Simulation summary

crystal & symmetry & system & theory & remark & result & lab value \\
\hline
Pt5Al6 & Immm & - & MACE-MPA-0 (machine-learned potential) & - & energy of formation -0.9 eV per atom & - \\
CV2 & P-3m1 & +1.2% uniaxial strain along [0001] & PBEsol+DMFT & - & largest lasting moment of a d shell in the paramagnet 0.084 μB; largest instantaneous moment of a d shell 1.773 μB; mass enhancement of the quasiparticles 1.213 & - \\
SrGa2Te4 & Cccm & - & r²SCAN & doubtful & hole mass (harmonic mean over directions) 0.516 m_e & - \\
OsS2Br12 & C2/m & at 1.5 GPa & HSE & - & computed band gap 1.2 eV & - \\
high tridymite (silica) & - & +1.2% shear strain between [1-100] and [0001] & DSH & - & computed smallest direct gap 10.56 eV & unstrained SiO2 (P42/mnm): optical gap 8.75 eV (single crystal, 290 K, optical absorption threshold) \\
In2TiF6 & P-3m1 & +2.4% uniaxial strain along [1-100] & r²SCAN & - & energy relative to the unstrained cell -0.380 meV/atom; uniaxial stress, positive in tension -0.191 GPa & - \\
Ga4SnSb2Te & Fmm2 & +1.6% biaxial strain in the (001) plane & r²SCAN & - & volume 30 Å³ per atom & - \\
cubic zinc telluride & - & - & SevenNet-0 (machine-learned potential) & - & volume 30 Å³ per atom & volume 28.08 Å³/atom (diffraction) \\